First-principles data

CsInO2 in R-3m by AFQMC on cohesion (against r²SCAN) => AFQMC correction to the cohesive energy 0.06 eV per atom
CaSn2Se4F2 in R-3m by r²SCAN+rVV10 => volumetric mass density 5.22 g/cm^3, energy relative to competing phases 76 meV/atom, E_coh 4.06 eV per atom
Na7BiSn2O10 in C2 by HSE06 => theoretical VBM–CBM gap 2.1 eV
ordered RuSe0.5S1.5 in R-3 by r²SCAN+rVV10 => bulk modulus B0 177 GPa
TiSn3O5 in P-1 by r²SCAN+rVV10 => total magnetic moment per atom 0.0 μB/atom
Hf2IrCu in Fm-3m, (331) surface by r2SCAN => surface energy γ 1.9 J m⁻²
(132)-oriented MnCo5Al6 surface in Cmmm by r2SCAN => surface energy γ 2.1 J m⁻²
TiN2O6 in P1 by r²SCAN+U+rVV10 => total magnetic moment per atom 0.0 μB/atom
NdNi2SbO6 in C2/m by r²SCAN+U+rVV10 (remark: 4f moments left out) => max. atomic moment 1.68 Bohr magnetons, saturation magnetization 0.00 T, energy gain of the FM state over the most stable alternative spin configuration -2 meV per magnetic atom
LaTiBi in P4/nmm by r2SCAN => atomic volume 28 Å^3/atom
Ni5CuSbSe2 in I-4m2 by r2SCAN => E_form -0.1 eV per atom
Ca2AgTaO6 in P2_1/m by r2SCAN => atomic volume 13 Å^3/atom
HfFeCu2 in P2_1 by r2SCAN => volumetric mass density 10.89 g/cm^3, energy relative to competing phases 41 meV/atom, E_coh 4.86 eV per atom, DOS at EF 0.53 per eV per atom
La2NiInO6 in Pc by r²SCAN+U => E_form -2.7 eV per atom
Ni2ZrRuCl12 in P2/c by r²SCAN+U+rVV10 => atomic volume 23 Å^3/atom
CaMo4Au2 in Imma by r2SCAN => E_form -0.2 eV per atom
ZnSnAs2 in R3m by r²SCAN+rVV10 => atomic volume 25 Å^3/atom [lab value: ZnSnAs2 (I-42d): volume = 25.04 Å³/atom (diffraction)]
ordered VW0.5Mo0.5 in F-43m by r2SCAN => volumetric mass density 10.95 g/cm^3, energy relative to competing phases 18 meV/atom, E_coh 5.83 eV per atom, DOS at EF 0.89 per eV per atom
CdInSbTe in R3m, (11-20) surface by r²SCAN+rVV10 => work function 4.6 eV
Li2Mn2F7 in P-1 by r²SCAN+U (remark: the magnetic order is undecided) => max. atomic moment 4.13 Bohr magnetons, saturation magnetization 0.76 T, energy gain of the FM state over the most stable alternative spin configuration 0.0 meV per magnetic atom
Y2C3Sb in C2/m by r²SCAN+rVV10 => atomic volume 18 Å^3/atom
Bi2VTe5 in P-3m1 by r²SCAN+rVV10 => atomic volume 32 Å^3/atom
Ga5RuO4 in C2/m by r2SCAN => volumetric mass density 7.04 g/cm^3, energy relative to competing phases 75 meV/atom, E_coh 4.64 eV per atom, DOS at EF 0.07 per eV per atom
ScWC in Pmmn, spin polarization neglected by r2SCAN => E_form -0.3 eV per atom
Cs3PdPb4 in Pmmn, (100) surface by r2SCAN => work function 2.6 eV
ScCo3Ge3 in C2/m by r2SCAN => volumetric mass density 7.69 g/cm^3, E_coh 4.57 eV per atom, DOS at EF 0.324 per eV per atom
LiCuZnMn3O8 in P2_13 by r²SCAN+U => E_form -1.8 eV per atom
Mn2GaC MAX phase in P6_3/mmc, double counting: fixed, bands: r2scan, kelvin: 600 by r²SCAN+DMFT at 600 K with a fixed double counting, paramagnetic => Eg (DMFT, paramagnetic) 0.0 eV, largest equal-time local moment ⟨m_z²⟩^(1/2) from dynamical mean-field theory (DMFT) 2.39 Bohr magnetons
dialuminum trisulfide in R3m by r²SCAN+rVV10 => total magnetic moment per atom 0.0 μB/atom
AgNbSiS4 in Pnma by r²SCAN+rVV10 => atomic volume 19 Å^3/atom
Ag4RuO5 in P-1 by r2SCAN => atomic volume 14 Å^3/atom
B3O3N in P6_3/mmc by the RPA on formation and cohesion (on r²SCAN's orbitals) => RPA formation energy -2.13 eV per atom, RPA cohesive energy 6.26 eV per atom